DFT results

compound	space group	system	measured	functional	remark	result
Ba2ZrTiO6	P4mm	-	-	rigid-ion Morse (force field)	doubtful	energy relative to the Fm-3m structure 7.04 meV/atom
VHfS2Se2	-	sheet, uniaxial ε = -1% along the shortest lattice translation	-	DFT (PBEsol)	-	lattice constant a 3.422 Å; lattice constant b 6.013 Å; mean distance to the nearest neighbour 2.443 Å; height between the outermost atoms 3.113 Å; shortest distance from Hf to its first shell of neighbours 2.471 Å; longest distance from Hf to its first shell of neighbours 2.652 Å
monoclinic Ru3CoNi4	#10	-	-	SevenNet-l3i5 (machine-learned potential)	without LO-TO splitting	highest zone-center phonon 297 cm-1
Sr3FeWO7	I4mm	-	-	TPSS	-	magnetic moment 0.3 μB/atom
monoclinic Cd2VAsO7	#12	[100], [010] shear strain component = +3.6%	-	PET-OMat-S (machine-learned potential)	-	energy relative to the unstrained cell 2.038 meV/atom; shear stress 1.246 GPa
tetragonal Sr2ZrSnO6	#123	-	-	SevenNet-l3i5 (machine-learned potential)	-	volume 14 Å³/atom
PdNiGe2	P21/m	+3% biaxial strain in the (001) plane, other dimensions held	-	DFT (PBEsol)	-	density of states within about 0.2 eV of the Fermi level 0.322 states/eV per atom
rhombohedral CdPtH6	#148	P = 3 GPa	-	DFT (PBEsol)	-	change in volume -7.017 %
Al6PAs2Sb3	P3m1	+0.75% biaxial strain in the (0001) plane	-	PET-OMat-S (machine-learned potential)	without LO-TO splitting	highest zone-center phonon 416 cm-1
GeSi3C4	R3m	at 15 GPa	-	DFT (PBEsol)	-	lattice constant a 2.858 Å; lattice constant c 34.27 Å; density 4.212 g/cm³; mean distance to the nearest neighbour 1.791 Å; shortest distance from C to its first shell of neighbours 1.713 Å; longest distance from C to its first shell of neighbours 1.953 Å
Zr2SiN3	P-3m1	-	-	rev-vdW-DF2	-	formation energy -1.3 eV/atom
Ba8Sb4OH2	I4/mmm	+2.4% biaxial strain in the (001) plane, other dimensions held	-	DFT (PBEsol)	-	electron effective mass 0.19 m_e
rhombohedral RuFe3Si4	#146	-	-	PET-OMat-S (machine-learned potential)	without LO-TO splitting	highest zone-center phonon 457 cm-1
CsCl-type ZnRh	-	-	-	DFT-LDA	-	elastic constant C44 140.8 GPa; Poisson's ratio (Hill average) 0.310; longitudinal speed of sound in a polycrystal 5.684 km/s; transverse speed of sound in a polycrystal 2.981 km/s; elastic Debye temperature 424.7 K
TiMoSe2Te2	-	sheet	-	r2SCAN meta-GGA	-	mean distance to the nearest neighbour 2.591 Å; height between the outermost atoms 3.586 Å; lattice constant a 3.544 Å; lattice constant b 6.134 Å; mean distance from the Mo site to its 6 nearest neighbours 2.656 Å
hexagonal BeSc2P2Te	#187	-	-	HSE06 hybrid DFT	-	calculated band gap 1.1 eV
monoclinic SnSi7	#6	biaxial ε_∥ = -1%, (001) plane	-	DFT (PBEsol)	-	longest distance from Si to its first shell of neighbours 2.552 Å; strain normal to the (001) plane 0.558 %
Sc5TiN6	P-3m1	-	-	PET-OMat-S (machine-learned potential)	-	lowest optical phonon at the zone centre (negative if imaginary) 113.7 cm⁻¹
monoclinic GeSi3O8	#12	biaxial ε_∥ = +2.25%, (010) plane	-	DFT-LDA	-	volume 8 Å³/atom
WMoSe4	P-6m2	+1.6% biaxial strain in the (0001) plane, other dimensions held	unstrained WMoSe4 (alloy, P63/mmc): smallest direct gap 1.6 eV (80 K, reflectance)	PBE0@PBE	-	calculated smallest direct gap 2.471 eV
tetragonal K2Na2OBr2	#139	-	-	DFT (PBEsol)	-	volume 27 Å³/atom
rock-salt calcium telluride	#225	-	volume 31.93 Å³/atom (diffraction)	DFT (PBE)	-	volume 33 Å³/atom
CoNiGe2	Pmc21	-0.5% uniaxial strain along [010]	-	DFT-LDA	-	density of states within about 0.2 eV of the Fermi level 0.336 states/eV per atom; energy relative to the unstrained cell 0.128 meV/atom; uniaxial stress, positive in tension -0.761 GPa
PbSb2O6-type calcium metaantimonate	-	-	a = 5.23, c = 5.02 Å (PbSb2O6 type)	DFT (PBEsol)	-	density 5.215 g/cm³; mean distance to the nearest neighbour 2.048 Å; lattice constant a 5.270 Å; lattice constant c 5.025 Å; mean distance from the Ca site to its 6 nearest neighbours 2.395 Å
InTe3	R3m	-	-	PET-OMat-S (machine-learned potential)	-	formation energy 0.0 eV/atom
ZrSiO4	F-43m	at 1.5 GPa	ZrSiO4 (I41/amd) at ambient pressure: band gap 7.1 eV (estimate from synchrotron-excited luminescence spectra)	B3LYP	-	calculated band gap 6.7 eV
rhombohedral CoNi	#166	-	-	MEAM (force field)	-	volume 11 Å³/atom
LuPb2AsO6	P4/mmm	-	-	CHGNet 0.3.0 (machine-learned potential)	without LO-TO splitting	highest zone-center phonon 799 cm-1
ThZn2	P6/mmm	on the lattice of ThNi2	-	r²SCAN+rVV10	doubtful	mean Fermi velocity 3.726 10⁵ m/s
RuIr	P4/mmm	-	-	DFT (PBEsol)	-	volume 14 Å³/atom
cubic Zn3P2 (zinc phosphide)	#206	-	Zn3P2 (P42/nmc): volume 18.59 Å³/atom (diffraction)	PET-OMAD-S (machine-learned potential)	-	volume 18 Å³/atom
orthorhombic Zr4O7Te	#25	-1.2% strain applied along the [010] axis	-	PET-OMAD-S (machine-learned potential)	-	energy relative to the unstrained cell 1.135 meV/atom; uniaxial stress, positive in tension -2.147 GPa